Simulation summary

Formula	Symmetry	System	Theory	Calculated energy gap [eV]	experiment
monoclinic potassium fluoroselenite (KSeO2F)	P21/m	+0.8% axial strain in the [100] direction	OFR2	3.21	-
chalcopyrite silver aluminum ditelluride	-	uniaxial strain ∥ [110]: +1.6%, transverse dimensions constant	BLYP	1.11	unstrained AgAlTe2 (I-42d): band gap = 2.27 eV (300 K, room-temperature measurement quoted from Tell et al.)
orthorhombic YIn2AlN4	Cmmm	cell parameters taken from ScIn2AlN4	HSE12s	2.13	-
BaPtSb2	P2/m	on the lattice of BaPtAs2	HISS+SOC	0.00	-